| Compound | Symmetry | Case | Theory | Remark | Result | experimental value |
|---|---|---|---|---|---|---|
| NbBaO3 | P6_3/mmc, no. 194 | neutral missing Ba atom (v_Ba) (site 1 of 2), 30-atom cell, μ_i = μ_i(pure element) | SevenNet-l3i5 (machine-learned potential) | - | energy of formation 3.08 eV | - |
| hcp lithium metal | P6_3/mmc, no. 194 | substitutional Ga impurity (Ga_Li), site fraction 1/36 | revPBE | doubtful: it includes the strain energy of another functional's geometry | ΔE_sub -0.81 eV | - |
| IrLaSi3 | I4mm, no. 107 | - | DFT-PBE | - | a-axis lattice constant 4.304 Å; c-axis length 9.900 Å | a = 4.278, c = 9.83 Å (diffraction) |
| MgO | Fm-3m | neutral O vacancy, 32-atom cell, O-rich | LAK | doubtful: it includes the strain energy of another functional's geometry | energy of formation 7.49 eV | - |